First-principles data

## Hg2WO4 [C2/c]
r²SCAN+U results
volume: 17 Å³/atom

## CHf2O2 [R-3m, no. 166]
r²SCAN+rVV10 results
volume: 13 Å³/atom

## costibite CoSbS [Pmn21]
r2SCAN results
volume: 17 Å³/atom
observed: volume 17.15 Å³/atom (diffraction)

## sodium lanthanum ruthenium oxide (NaLaRu2O6) [R32, no. 155]
r2SCAN results
volume: 12 Å³/atom

## potassium gold chloride (KAuCl2) [I4/mcm, no. 140]
r²SCAN+rVV10 results
volume: 27 Å³/atom

## Br7STi3 [P3m1, no. 156]
r²SCAN+rVV10 results
volume: 25 Å³/atom

## Mg4MoO3N2 [P63/mmc]
r2SCAN results
volume: 9 Å³/atom

## ScIn [P4/mmm]
r2SCAN results
volume: 22 Å³/atom

## Ge2STe [Pc, no. 7]
PBE results
volume: 25 Å³/atom

## intermetallic CaZrNi2Bi2 [P-4m2, no. 115]
r2SCAN results
volume: 21 Å³/atom

## KSbSe2 [Pm, no. 6]
r²SCAN+rVV10 results
volume: 31 Å³/atom
observed: KSbSe2 (P-1): volume 30.48 Å³/atom (diffraction)

## sodium strontium phosphide (NaSrP) [P6_3mc, no. 186]
PBE results
volume: 26 Å³/atom

## ClFOV [Ima2, no. 46]
r²SCAN+U results
volume: 17 Å³/atom

## lithium calcium aluminum silicide (LiCa2AlSi2) [Pmc2_1, no. 26]
r2SCAN results
volume: 21 Å³/atom

## cesium bismuth fluoride (CsBi2F7) [Cc, no. 9], spin-unpolarized
r2SCAN results
volume: 18 Å³/atom

## intermetallic V3Cr [Fm-3m, no. 225]
PBE results
volume: 13 Å³/atom